* CaSrBaB2O6 in Cm: r2SCAN (remark: doubtful) direction-averaged hole mass mh (harmonic mean) 1.790 m₀
* FeF4 in Cmmm, -0.75% strain applied along the [100] axis: HSE06 (remark: not the ground state) calculated electronic band gap 2.68 eV
* ZnLaPO in R-3m, -3% strain applied along the [11-20] axis: r2SCAN atomic volume 18.2 A^3/atom
* sinoite (Si2N2O), +0.8% (100) biaxial strain: r2SCAN+D3(BJ)-ATM calculated minimum direct energy gap 5.582 eV
* C5Bi4 in R3c: rVV10 (remark: without LO-TO splitting) highest phonon wavenumber at q = 0 (without LO–TO splitting) 971 1/cm
* Ta2Nb2GeSi in P4mm: r2SCAN density of states N(E) averaged over approximately EF ± 0.2 eV 0.476 states/eV per atom
* Ca2CuGa in Fm-3m: vdW-DF3-opt1 calculated electronic band gap 0.00 eV
* SnBaO3 in Pnma: r2SCAN atomic volume 18.3 A^3/atom [experiment: SnBaO3 (Pm-3m): volume 13.87 Å³/atom (diffraction)]
* Sn5GeSi2C2 in Cm: HISS calculated electronic band gap 0.00 eV
* PtTa in P4/nmm, (100) biaxial strain, ε∥ = +3%, ε⊥ = 0: r2SCAN+D3(BJ) density of states N(E) averaged over approximately EF ± 0.2 eV 0.436 states/eV per atom, average Fermi velocity 5.987 10⁵ m/s, strain energy 46.62 meV/atom, direction-averaged in-plane stress σip (positive for tension) 14.00 GPa
* HfSn2O4 in P42/mbc, constrained to the Sn2TiO4 lattice: CHGNet 0.3.0 (machine-learned potential) (remark: without LO-TO splitting) highest phonon wavenumber at q = 0 (without LO–TO splitting) 598 1/cm
* Hf3ZrN2 in Amm2, on the lattice of ZrTi3N2: SevenNet-0 (machine-learned potential) lowest optical-branch frequency at the BZ center (negative for an imaginary mode) -67.02 1/cm
* NbTl2RbSe4 in I-42m: PBEsol ΔEf -0.71 eV atom⁻¹
* SnZnAsSb in Cc: PBEsol ΔEf -0.07 eV atom⁻¹
* HfFe4Si3 in P4/mmm, (001) biaxial strain, ε∥ = -3%, ε⊥ = 0: PBEsol (remark: doubtful: the average over energy may be far from the value at the Fermi level itself, and can even change the other way) density of states N(E) averaged over approximately EF ± 0.2 eV 0.300 states/eV per atom
* AlPdCaSi2 in I-4m2: r2SCAN (remark: without LO-TO splitting) highest phonon wavenumber at q = 0 (without LO–TO splitting) 441 1/cm
* Ba6SSe3Te2 in C2/m: MS-PBEl (remark: doubtful: it includes the strain energy of another functional's geometry) ΔEf -2.07 eV atom⁻¹
* In2CuAgSe4 in I-4, +1.5% [001]/[100] shear strain: HSE06 calculated electronic band gap 0.84 eV [experiment: In2CuAgSe4 (alloy, I-42d): band gap 1.09 eV (film, 300 K, optical transmission)]
* NaGeSb in P63mc: evGW0@r2SCAN calculated minimum direct energy gap 1.141 eV
* BiSc4Sb3 in Cmmm: AM05 density of states N(E) averaged over approximately EF ± 0.2 eV 0.196 states/eV per atom
* In2V3TaC2 in P3m1: r2SCAN resistivity ρ at 300 K 39.3 μΩ-cm
* Sr2TeH2 in I4/mmm: HSE06 calculated minimum direct energy gap 2.672 eV
* Mg2CaAs2 in P-3m1: LDA (remark: without LO-TO splitting) highest phonon wavenumber at q = 0 (without LO–TO splitting) 285 1/cm
* CdSnSeTe in P63mc, constrained to the SnZnSeTe lattice: r2SCAN+rVV10 mean nearest-neighbour (NN) spacing 2.703 Å, mean Cd-site bond distance (CN = 3) 2.560 Å